Rb2NdP5O15 (Cc, No. 9) was studied in r2SCAN, where its elastic shear modulus equals 29 GPa and its Young's modulus equals 74 GPa.

Within strained cells' levels (r2SCAN, without spin-orbit coupling), CdGeAsP (I2_12_12_1, No. 24) is found to have a deformation potential Ξ of the conduction band of 7.4 eV.

Within PBEsol, a (311)-oriented surface of Sc8C2N3 (C2/m, No. 12) is found to have a surface energy σ of 1.5 J m-2.

Within HSE06, Sr3Al3NbSi2O14 (P321) is found to have a volume per atom of 13 Å3/atom.

In experiments on HfSiO4 (I41/amd), the static permittivity is 9.71 (powder, LCR meter at 1 MHz). Within r2SCANh, hafnium orthosilicate (HfSiO4) (I4_1/amd, No. 141) is found to have a static εr of 11.

wurtzite lanthanum nitride (P6_3mc, No. 186) was studied in Boltzmann equation in the hybrid HSE06, where its proportion of lattice thermal conductivity due to interband phonon tunnelling at 300 K (Boltzmann transport, HSE06) equals 0.23 %, its κL,max/κL,min at 300 K (HSE06, BTE) equals 1.36, its phonon thermal conductivity κph at 300 K in the direction of poorest heat conduction, calculated with HSE06 equals 33.9 W/mK, its mean relative phonon linewidth at 300 K (BTE, HSE06) equals 1.40 % and its orientationally averaged κph at T = 300 K from the BTE with HSE06 force constants equals 37.95 W/mK.

Within r2SCAN+rVV10, a (010)-oriented surface of Tb5BiTe5 (C2/m, No. 12) is found to have a work function Φ of 3.4 eV.

LiMgAlH6 (P321, No. 150) was studied in an optimally tuned hybrid, where its computed VBM–CBM gap equals 6.0 eV.

chalcopyrite BeGeAs2 was studied in r2SCAN's bands fitted to HSE06's (with spin-orbit coupling), where its HSE06+SOC band gap of the bands used equals 1.19 eV.

Within HSE06, Ca2SnGeN4 (I-42m, No. 121) is found to have a computed lowest direct bandgap of 2.09 eV.

Within r2SCAN, AgHg2AlS4 (I-4, No. 82) is found to have a bulk elastic modulus of 64 GPa.

A (100)-oriented surface of Mg5Ru (C2/m, No. 12) was studied in r2SCAN, where its surface energy σ equals 0.7 J m-2.

Within PBEsol, for the best-conducting or the mean polarisation, Ca2InN (Cmcm, No. 63) (wavelength: 633, thickness: 10) (remark: above a zero of ε1 at 0.37 eV that is too damped to count) is found to have a lowest plasmon resonance energy (max-conductivity or avg. polarization) of 10.80 eV.

HfCu2 (Imma, No. 74) was studied in r2SCAN, where its elastic shear modulus equals 44 GPa and its Young's modulus equals 121 GPa.

Sr2Ir3Ga9 (C2/c) was studied in r2SCAN, where its volume per atom equals 18 Å3/atom.

In8As7P (F-43m) was studied in r2SCAN+rVV10, harmonic, where its lowest phonon frequency at cell-doubling wave vectors from r2SCAN (negative values denote imaginary modes) equals 36 cm-1, its r2SCAN frequency of the highest-lying Γ phonon before the LO-TO correction equals 299 cm-1, its lowest optical phonon frequency ω_opt(Γ) in r2SCAN (< 0 if imaginary) equals 43 cm-1, its phonon DOS centroid (r2SCAN) equals 154 cm-1, its r2SCAN-calculated energy of zero-point motion equals 28.7 meV per atom and its upper bound of the lowest-frequency phonon gap divided by its lower bound (r²SCAN including dispersion interactions, 1 without a gap) equals 1.1.

Within r2SCAN, titanium orthosilicate (TiSiO4) (Cmmm, No. 65) is found to have an elastic shear modulus of 161 GPa and a Young's modulus of 403 GPa.

Mn7PdN2 (P4/mmm, No. 123) was studied in r2SCAN, where its volumetric mass density equals 6.84 g/cm³, its energy above the convex hull of competing phases equals 6 meV per atom, its E_coh equals 4.05 eV/atom and its D(EF) equals 0.39 per eV per atom.

Within r2SCAN, AgScS2 (P-3m1, No. 164) is found to have a magnetization M of 0.0 μB/atom.

Within r2SCAN+rVV10, a (01-15)-oriented surface of MgZr2 (R-3m, No. 166) is found to have a surface energy σ of 1.5 J m-2.

Within Meep, on r2SCAN+U with the gap of HSE06, double perovskite Ba2NiMoO6 is found to have an ER of the wire-grid polarizer (WGP) at 248 nm of 44.6 dB and a TM transmittance of the wire-grid polarizer at 248 nm of 35 %.

Within r2SCAN, Nd3Ga5SiO14 (P3) is found to have a maximum thickness-extensional electromechanical coupling k_t² of 12.3 %, a piezoelectric charge coefficient d33 along the direction of its maximum of 9.1 pC/N, a piezoelectric coefficient e33 along the direction of its maximum of 2.80 C/m², a maximum e31,f of 1.78 C/m², a piezoelectric voltage coefficient g33 along the direction of its maximum of 46.8 mV m/N and a (e31,f²/ε)_max of 12.6 GPa.

Ti2TaAlC2 (P63/mmc) was studied in r2SCAN, where its width of the photon-energy range with indefinite permittivity equals 0.00 eV, its C* (CIE L*C*h) equals 0.0, its CIE L* equals 75, its a* (redness/greenness) equals 0.00, its CIELAB b* equals 0.0 and its lowest principal plasma energy equals 3.04 eV.

ScHfPd6 (P4/mmm) was studied in r2SCAN, where its lowest principal plasma energy equals 3.97 eV, its second-highest principal plasma energy divided by the highest equals 1, its solar absorptance of a flat surface equals 46 %, its luminous transmittance in daylight (200 nm film) equals 0.00 %, its localised surface plasmon Q factor (−ε1/ε2) for 555 nm light equals 0.00 and its R at 555 nm equals 59 %.